First-principles data

When a Sb_{Sn} center in Li2SnSe3 (Cc) is calculated with r2SCAN+rVV10 with HSE06 band edges, the zero-phonon line for electron capture in charge state +1 is 1.14 eV, the relaxation energy for electron capture in charge state +1 is 0.50 eV, the average phonon energy ⟨ħω⟩ for electron trapping at a defect of charge +1 is 24 meV, the HR factor S, lower limit (e⁻ capture, charge state +1) is 20.6, the classical energy barrier to non-radiative electron capture by the defect in charge state +1 is 0.21 eV and the peak photon energy emitted if electron capture by the +1 charge state is radiative is 0.64 eV. When a (110) slab of Hf2CuSb3 (P-4m2) (top layer a half-occupied layer of Hf2Sb2, then CuSb) is calculated with DFT (r2SCAN), the vacuum work function is 4.53 eV. We ran DFT (r2SCAN) on a dilute Ir solute in cubic perovskite SrNbO3 (Pm-3m) (remark: it replaces O; with a chemical potential of -4.64 eV for the replaced atom) and found that its ΔH_sol (elemental solute reference) is 3.91 eV. We ran DD-RSH-CAM on a H_{i} center in InTa(PO4)2(SO4) (Cc) and found that its donor level (+1/0) above Ev is 5.53 eV, its donor level (+1/0) below Ec is 2.04 eV, its acceptor level (0/-1) above Ev is 6.79 eV and its acceptor level (0/-1) below Ec is 0.78 eV. We ran r2SCAN+rVV10 with HSE06 band edges on a P_{i} center in Sr3In2P4 (Pnnm) and found that its zero-phonon line for electron capture in charge state +1 is 0.82 eV, its relaxation energy for electron capture in charge state +1 is 0.42 eV, its average phonon energy ⟨ħω⟩ for electron trapping at a defect of charge +1 is 24 meV, its HR factor S, lower limit (e⁻ capture, charge state +1) is 17.3, its classical energy barrier to non-radiative electron capture by the defect in charge state +1 is 0.09 eV and its peak photon energy emitted if electron capture by the +1 charge state is radiative is 0.40 eV. We ran DFT (r2SCAN) on a (001) slab of Fe5B6 (Cmmm) (top layer a half-occupied layer of Fe2B4, then Fe3B2) and found that its surface energy per unit area is 2.52 J m⁻². We ran DFT (r2SCAN) on a (11-20) slab of Y4Ag2GaAl (R-3m) (top layer Y4Ag2GaAl, then Y4Ag2GaAl) and found that its scalar surface stress ½ Tr f (positive if tensile) is 1.4 N/m. We ran r2SCAN+U+rVV10 on a (001) slab of Ta2VF12 (P-1) (top layer F, then F, F and Ta) and found that its cleavage energy per unit area is 18.1 meV Å⁻² and its scalar surface stress ½ Tr f (positive if tensile) is 0.0 N/m. When a V_{Mg} center in Mg2CdSeS2 (Cmc21) (in the growth that favours it most) is calculated with r2SCAN+rVV10 with HSE06 band edges (remark: further charges may be stable), the defect formation energy at the valence band maximum (q = -2) is 5.58 eV. When a (001) slab of Cu2BeSiTe4 (I-42m) (top layer a half-occupied layer of Cu, then 2 Te) is calculated with r2SCAN+rVV10, the surface energy per unit area is 0.62 J m⁻². We ran DD-RSH-CAM on a F_{O} center in beta-MgSO4 (site 4c at 0.12 0.25 0.77) and found that its transition level (+1/-1) above Ev is 5.77 eV and its transition level (+1/-1) below Ec is 5.07 eV. When a V_{Te}⁰ center in CdZn3Te4 (P-43m) (Te-rich) is calculated with r2SCAN+rVV10, the formation energy E_f is 3.05 eV. We ran r2SCAN with HSE06 band edges on a Sb_{Sn} center in Al2Sn(BO3)2F2 (I41/amd) (in the growth that favours it most) (remark: further charges may be stable) and found that its defect formation energy E^f for a mid-gap Fermi level is 1.28 eV. We ran r2SCAN+rVV10 on ZrTe (P4/nmm) and found that its volume is 25.3 Å³/atom. When ZrTe (P-6m2) is measured, the volume is 23.68 Å³/atom (diffraction). We ran DFT (r2SCAN) on a neutral O vacancy in Ba5Ta2O10 (Cmc21) (site 4a at 0 0.07 0.13, O-rich) (remark: Another defect let the crystal relax to a form that is 3 meV per atom lower, so the crystal is unstable at 0 K) and found that its formation energy before geometry optimization is 5.75 eV and its ΔM_tot is 0.0 μ_B. When the (10-14) surface of SrGaSn (P63/mmc) (ending in Ga over Sn) is calculated with DFT (r2SCAN), the scalar surface stress ½ Tr f (positive if tensile) is 0.9 N/m.